Computed values

Crystal & Space group & lab value & Theory & Remark & Result \\
\hline
PrSmS$_{3}$ & Pnma, orthorhombic & - & HSE06 & 4f levels left out & calculated direct gap E$_{g}$^dir 1.50 eV \\
Ba$_{6}$HfO$_{8}$ & Fm$\bar{3}$m, cubic & - & HSE06 & - & calculated direct gap E$_{g}$^dir 3.81 eV \\
Ti3Sn7O20 & Cmmm & - & HSE06 & - & calculated direct gap E$_{g}$^dir 3.23 eV \\
Sr$_{3}$Lu$_{4}$O$_{9}$ & R32, rhombohedral & - & HSE06 & - & calculated direct gap E$_{g}$^dir 4.73 eV \\
zircon-type yttrium vanadate & - & optical gap = 4.0 eV (absorption edge, approximate), band gap = 3.8 eV (zircon, single crystal, optical absorption and reflectance) & HSE06 & - & calculated direct gap E$_{g}$^dir 4.49 eV; calculated band gap with SOC 4.49 eV \\
HP-bismuth trioxide & P31c, trigonal & Bi2O3 (monoclinic, P21/c): density = 9200 kg/m³; Bi2O3 (α, monoclinic, P21/c): band gap = 2.8 eV; Bi2O3 (β, tetragonal, P-421c): band gap = 2.58 eV & HSE06 & - & calculated direct gap E$_{g}$^dir 2.73 eV; calculated band gap with SOC 2.62 eV; calculated density 9.48 g/cm³; energy relative to competing phases 51 meV atom⁻¹ \\
Cu2AlBSe4 & I-4 & - & HSE06 & - & calculated direct gap E$_{g}$^dir 2.64 eV \\
wurtsalt ZnZrN$_{2}$ & - & - & HSE06 & - & calculated direct gap E$_{g}$^dir 3.93 eV \\